DFT results

HSE06@PBE gives a sheet of ordered GeS0.5Se0.5 [No. 11] (1L) an ionization potential of 4.89 eV. In experiments on GeS0.5Se0.5 (alloy, Pnma), the ionisation energy is 5.6 eV (XPS).
PBE+D3(BJ) gives a sheet of ordered W0.5Mo0.5SSe [No. 6] (3 ML) a cleavage energy of 0.66 J/m2.
SevenNet-0 (machine-learned potential) gives Hf3WO8 [No. 1] a shear modulus (Hill average) of 66.40 GPa, a Young's modulus (Hill average) of 174.3 GPa, a highest zone-centre vibration of the computed cell of 639.4 cm⁻¹, a Poisson's ratio (Hill average) of 0.313, a longitudinal speed of sound in a polycrystal of 4.931 km/s and a transverse speed of sound in a polycrystal of 2.573 km/s.
GGA-PBEsol predicts that a neutral Al vacancy in CdZnAl4O8 [F-43m] (28-atom cell, from the pure elements) has a formation energy of 11.49 eV.
PW91 predicts that a (001)-oriented surface of WGeSi [No. 63] (slab thickness = 6.9 Å) has a calculated band gap of 0.00 eV.
GGA-PBEsol gives ordered Hf0.5Zr0.5O2 [No. 7] a calculated widest gap near the Fermi level of 3.790 eV and a calculated gap between filled and empty levels of 3.790 eV.
GGA-PBEsol predicts that a (11-20)-oriented surface of wurtzite CdS [No. 186] (slab thickness = 4.1 Å) has an electron affinity of 3.79 eV. In experiments on CdS (P63mc), the electron affinity is 4.5 eV.
GGA-PBE gives ordered ZnSe0.25Te0.75 [No. 8] a volume of 27.8 Å³/atom.
HSE06 gives Mg3Zn3TeSe5 [No. 157] a calculated widest gap near the Fermi level of 2.738 eV and a calculated gap between filled and empty levels of 2.738 eV.
PET-OMAD-S (machine-learned potential) gives GaAl5AsP5 [No. 25] a formation energy of -0.51 eV/atom.
r²SCAN predicts that the (100) surface of TiTaAl4 [P2/m] (18.1 Å film) has a work function of 4.16 eV.
GGA-PBEsol predicts that CuAu-I-type NiMn has a density of states within about 0.4 eV of the Fermi level of 0.690 states/eV per atom, a spin polarisation near the Fermi level of -40.58 % and a largest spin moment on one atom of 3.448 μB.
GGA-PBEsol predicts that ordered Ge0.7Si0.3 [No. 160] has a calculated widest gap near the Fermi level of 0.320 eV and a calculated gap between filled and empty levels of 0.320 eV.
GGA-PBE gives a neutral F-site vacancy in perovskite KMgF3 (40 atoms per supercell) a net spin moment of the cell of 1 μB and a largest spin moment on one atom of 0.020 μB.
GGA-PBE gives ScInGa2O6 [No. 146] a formation energy of -2.16 eV/atom.
r²SCAN gives a (111)-oriented surface of Ta3Cu [No. 221] (slab thickness = 7.0 Å) a density of states within about 0.2 eV of the Fermi level of 0.954 states/eV per atom.
PBE+D3(BJ) gives a (10-10)-oriented surface of layered hexagonal AlN (slab thickness = 14.3 Å) a calculated band gap of 1.76 eV. In the lab, bulk AlN (2H, P63mc) shows a band gap of 6.2 eV (direct).
GGA-PBEsol predicts that a Ge dopant on an Al site (site 1 of 5) in InAl5N6 [No. 156] (1/20 substitution) has a calculated widest gap near the Fermi level of 1.231 eV and a calculated gap between filled and empty levels of 0.000 eV.
GGA-PBEsol gives CsRbPtI6 [No. 216] a formation energy of -1.02 eV/atom.
GGA-PBEsol gives Ta3Nb3C2N [No. 143] a volume of 13.5 Å³/atom.
LDA predicts that a neutral Si-site vacancy in Zn2SiO4 [No. 122] (vs. pure elements, 28 atoms/cell) (remark: doubtful: it includes the strain energy of another functional's geometry) has a formation energy of 15.21 eV.
r²SCAN+D3(BJ) gives ordered Na0.75Li0.25Br0.5Cl0.5 [No. 35] a volume of 28.8 Å³/atom.
GGA-PBE predicts that the (0001) surface of β-Si3N4 [P63/m] (7.3 Å film) has a mean distance to the nearest neighbour of 1.686 Å, a distance between the film's outermost nuclei of 6.418 Å and a shortest distance between two atoms of 1.611 Å.
LDA predicts that a sheet of ordered FeS0.5Se0.5 [No. 11] (2 ML) (remark: doubtful) has a density of states within about 0.2 eV of the Fermi level of 0.607 states/eV per atom.